First-principles data

According to GGA-PBEsol, rhombohedral ZnMnS₂ in R3m, rhombohedral (remark: not the ground state) has a total magnetic moment per atom of 1.2 μ_B/atom.
According to GGA-PBEsol, orthorhombic Fe₅Co₄Ni in Cmmm, orthorhombic (+1.6% equibiaxial strain in (001)) has a total magnetic moment per atom of 2.1 μ_B/atom. In the lab, unstrained Fe5Co4Ni (alloy, Im-3m) shows a saturation moment per atom of 2.126 μB (300 K, VSM saturation at room temperature).
According to PBE+D2, monoclinic MnPTe₃ in C2/m, monoclinic has a total magnetic moment per atom of 0.0 μ_B/atom.
At the GGA-PBEsol level, MnTe in Fm-3m (+0.5% biaxial strain in the (111) plane) (remark: not the ground state) shows a total magnetic moment per atom of 2.1 μ_B/atom.
According to r²SCAN, monoclinic Co₂NbOsO₇ in Cc, monoclinic has a total magnetic moment per atom of 0.0 μ_B/atom.
According to GGA-PBE, tetragonal La₂CoAlO₆ in P4/mmm, tetragonal (+2% equibiaxial strain in (100)) (remark: doubtful: the k-mesh, or the interpolation on it, may be too coarse) has a total magnetic moment per atom of 0.0 μ_B/atom.
According to vdW-DF-C09, monoclinic LiFeAs₂O₇ in C2, monoclinic (in the LiScAs₂O₇ lattice) has a total magnetic moment per atom of 0.5 μ_B/atom.
According to rev-vdW-DF2, ReAg2Cl6 in R-3 (-1.6% biaxial strain in the (0001) plane) has a total magnetic moment per atom of 0.3 μ_B/atom.
According to optB88-vdW, rhombohedral LiMgZnMn₃O₈ in R3m, rhombohedral has a total magnetic moment per atom of 0.6 μ_B/atom.
According to PBE+U, rhombohedral BaFe₂TiO₆ in R3, rhombohedral has a total magnetic moment per atom of 0.0 μ_B/atom.
At the GGA-PBE level, orthorhombic SrPbRu₂O₆ in Imm2, orthorhombic shows a total magnetic moment per atom of 0.4 μ_B/atom.
According to GGA-PBE, orthorhombic CrVSe₄ in Imma, orthorhombic (under 1 GPa) has a total magnetic moment per atom of 0.5 μ_B/atom.
According to GGA-PBEsol, trigonal CoIr₃Ni₂Si₃ in P3m1, trigonal has a total magnetic moment per atom of 0.1 μ_B/atom.
According to GGA-PBEsol, Cu3Au-type MnPt₃ has a total magnetic moment per atom of 1.1 μ_B/atom. In experiments on MnPt3 (Pm-3m), the saturation moment per atom is 1.03 μB (Cu3Au type, 77 K).
At the vdW-DF-cx level, trigonal Hf₃V₂S₂Se₈ in P3m1, trigonal shows a total magnetic moment per atom of 0.1 μ_B/atom.
According to optB88-vdW, Fe2Co3PtNi6 in Pm (-1% biaxial strain in the (010) plane) has a total magnetic moment per atom of 1.2 μ_B/atom.